We ran r2SCAN meta-GGA on BaHgS2 (Pmc21) and found that its volume is 29.0 Å³/atom. Experiment gives BaHgS2 (Pmc21) a volume of 27.86 Å³/atom (296 K, diffraction).
When HgZn3Se2S2 (C2) is calculated with r2SCAN meta-GGA, the density is 5.70 g/cm³, the energy above competing phases is 37 meV/atom and the cohesive energy is 2.70 eV/atom.
When Ti2AgN (P4/nmm) is calculated with r2SCAN meta-GGA, the volume is 13.5 Å³/atom.
We ran the study of doping limits (r²SCAN+rVV10, against HSE06's band edges) on K2Sn2O3 (Pmmn) and found that its n-type doping limit below the conduction-band bottom is 0.08 eV and its p-type doping limit above the valence-band top is -0.92 eV.
When Sc4Zr3N8 (R-3m) is calculated with r2SCAN meta-GGA, the volume is 12.3 Å³/atom.
When KCuThS3 (Cmcm) (elements: metals) is calculated with r2SCAN meta-GGA (remark: another defect is cheaper), the energy of the cheapest swap of two unlike atoms is 2.86 eV.
We ran r²SCAN+rVV10 on Sr3Sc2O5Te (P4/mmm) and found that its formation energy is -3.27 eV/atom.
When ZnIn2TiO6 (Pmmn) is calculated with HSE06 hybrid DFT, the theoretical band gap is 3.68 eV.
When Cu3SbSe4 (I-42m) is calculated with r²SCAN+rVV10, the density is 5.85 g/cm³, the energy above competing phases is 2 meV/atom, the cohesive energy is 3.47 eV/atom and the states at Fermi level is 0.23 per eV per atom. In experiments on it, the density is 5.77 g/cm³ (stannite type, 298 K).
When Ca2Mg2As2Se (R-3m) is calculated with r2SCAN meta-GGA, the magnetic moment is 0.00 μB/atom.
When the (001) facet of NaGdOs3Si3 (P4/nmm) is calculated with r2SCAN meta-GGA, the surface energy is 0.24 J/m2.
We ran r2SCAN meta-GGA on Ce2SbO2 (P-3m1) and found that its theoretical band gap is 0.00 eV.